DFT results

TaVN2 (P-6, #174) was studied in DFT-PBEsol, where its mean density of states in a window of roughly ±0.4 eV centred on E_F equals 0.228 states/eV per atom.

TaW3S7Te (Cm) was studied in DFT-PBEsol, where its mean density of states in a window of roughly ±0.4 eV centred on E_F equals 0.234 states/eV per atom.

TaNbW2Se8 (P-6m2, #187) (uniaxial [11-20] strain of -1.5%) was studied in r2SCAN+D3(BJ), where its mean density of states in a window of roughly ±0.4 eV centred on E_F equals 0.353 states/eV per atom, its E(ε) − E(0) equals 2.682 meV per atom and its uniaxial tensile stress (negative in compression) equals -2.632 GPa.

Within DFT-r2SCAN, Co2Pt3Si10 (I4/mmm, #139) (biaxially strained by +2.4% in the (001) plane, cell otherwise fixed) is found to have a mean density of states in a window of roughly ±0.4 eV centred on E_F of 0.175 states/eV per atom, an E(ε) − E(0) of 17.81 meV per atom and a half-trace of the in-plane stress tensor (compression negative) of 7.770 GPa.

Within GFN1-xTB (tight binding), NbW3S4Se4 (Pm, #6) is found to have a mean density of states in a window of roughly ±0.4 eV centred on E_F of 0.310 states/eV per atom.

dititanium carbide (Ti2C) (Fd-3m, #227) (biaxially strained by +1.6% in the (110) plane, cell otherwise fixed) was studied in DFT-PBEsol, where its mean density of states in a window of roughly ±0.4 eV centred on E_F equals 0.525 states/eV per atom, its E(ε) − E(0) equals 7.168 meV per atom and its half-trace of the in-plane stress tensor (compression negative) equals 5.485 GPa.

CoNi3Si8 (Pm-3m) (+1.6% biaxial strain in the (110) plane, other dimensions held) was studied in MS2, where its mean density of states in a window of roughly ±0.4 eV centred on E_F equals 0.168 states/eV per atom.

Within DFT-PBE, Cu2SSe (P3m1) (-0.75% uniaxial strain along [0001]) is found to have a mean density of states in a window of roughly ±0.4 eV centred on E_F of 0.355 states/eV per atom, an E(ε) − E(0) of 0.485 meV per atom and a uniaxial tensile stress (negative in compression) of -0.940 GPa.

Within PBE+D3(BJ), body-centered tetragonal indium metal (remark: doubtful) is found to have a mean density of states in a window of roughly ±0.4 eV centred on E_F of 0.489 states/eV per atom.

Ni3GeSi2 (Pmm2, #25) ((001)-plane biaxial strain: +2%) was studied in DFT-PBEsol, where its mean density of states in a window of roughly ±0.4 eV centred on E_F equals 0.313 states/eV per atom.

Within DFT-PBE, Mo3TaS6Se2 (P3m1) is found to have a mean density of states in a window of roughly ±0.4 eV centred on E_F of 0.177 states/eV per atom.

FeNi2O4 (Fd-3m, #227) ((001)-plane biaxial strain: -0.75%) was studied in LDA (VWN) (remark: doubtful), where its mean density of states in a window of roughly ±0.4 eV centred on E_F equals 0.756 states/eV per atom.

When unstrained Fe2PO5 (Pnma) is measured, the ordered moment is 4.22 μB (for Fe, the larger of two iron sites, at 12.1 K). β-Fe2PO5 ((001)-plane biaxial strain: -1%) was studied in DFT-PBEsol, where its mean density of states in a window of roughly ±0.4 eV centred on E_F equals 0.279 states/eV per atom, its highest spin magnetic moment among all atomic sites equals 3.691 Bohr magnetons, its E(ε) − E(0) equals 2.175 meV per atom and its half-trace of the in-plane stress tensor (compression negative) equals -3.115 GPa.

YInN2 (P4/mmm, #123) was studied in DFT-r2SCAN (remark: doubtful), where its mean density of states in a window of roughly ±0.4 eV centred on E_F equals 0.025 states/eV per atom.

Within revTPSS, Hf2ZrNbO8 (Pmm2, #25) (biaxially strained by +1.5% in the (001) plane, cell otherwise fixed) (remark: doubtful) is found to have a mean density of states in a window of roughly ±0.4 eV centred on E_F of 0.249 states/eV per atom.

Within DFT (LDA), Al2B4N3P3 (P3m1, #156) (remark: doubtful: the average over energy may be far from the value at the Fermi level itself, and can even change the other way) is found to have a mean density of states in a window of roughly ±0.4 eV centred on E_F of 0.284 states/eV per atom.

Hf3VS8 (P2/m, #10) was studied in PBE+D3(BJ), where its mean density of states in a window of roughly ±0.4 eV centred on E_F equals 0.291 states/eV per atom, its spin polarisation of the electronic states near the Fermi level equals 76.60 % and its highest spin magnetic moment among all atomic sites equals 1.057 Bohr magnetons.

Within DFT-PBE, TiMn2 Laves phase is found to have a mean density of states in a window of roughly ±0.4 eV centred on E_F of 1.334 states/eV per atom, a highest spin magnetic moment among all atomic sites of 0.005 Bohr magnetons and a spin polarisation of the electronic states near the Fermi level of 1.33 %.

HgBa2Ca2Cu3O8 (P4/mmm, #123) ((001)-plane biaxial strain: +1%) was studied in PBE+D3 (remark: doubtful: the average over energy may be far from the value at the Fermi level itself, and can even change the other way), where its mean density of states in a window of roughly ±0.4 eV centred on E_F equals 0.151 states/eV per atom.

Within DFT-r2SCAN, MgZn2-type ScOs2 (uniaxial [1-100] strain of +1.5%) is found to have a mean density of states in a window of roughly ±0.4 eV centred on E_F of 0.852 states/eV per atom.

Within DFT-PBEsol, carborundum (SiC) (P3m1, #156) is found to have a mean density of states in a window of roughly ±0.4 eV centred on E_F of 0.086 states/eV per atom.

Experiment gives unstrained MnSe2 (pyrite, Pa-3) an ordered moment of 5 μB (for Mn). manganese diselenide (MnSe2) (Pa-3, #205) (biaxially strained by +3% in the (001) plane, cell otherwise fixed) was studied in DFT-PBEsol (remark: not the ground state), where its mean density of states in a window of roughly ±0.4 eV centred on E_F equals 0.801 states/eV per atom, its spin polarisation of the electronic states near the Fermi level equals -73.77 %, its highest spin magnetic moment among all atomic sites equals 1.186 Bohr magnetons and its half-trace of the in-plane stress tensor (compression negative) equals 8.578 GPa.

Fe6Co5Ni (Cmmm) (+2% biaxial strain in the (100) plane) was studied in DFT-PBE, where its mean density of states in a window of roughly ±0.4 eV centred on E_F equals 0.859 states/eV per atom, its spin polarisation of the electronic states near the Fermi level equals -64.56 %, its highest spin magnetic moment among all atomic sites equals 2.787 Bohr magnetons, its E(ε) − E(0) equals 5.635 meV per atom and its half-trace of the in-plane stress tensor (compression negative) equals 4.005 GPa.

Within revTPSS, Nb2MoVO8 (Pm, #6) is found to have a mean density of states in a window of roughly ±0.4 eV centred on E_F of 0.477 states/eV per atom, a spin polarisation of the electronic states near the Fermi level of 20.96 % and a highest spin magnetic moment among all atomic sites of 1.467 Bohr magnetons.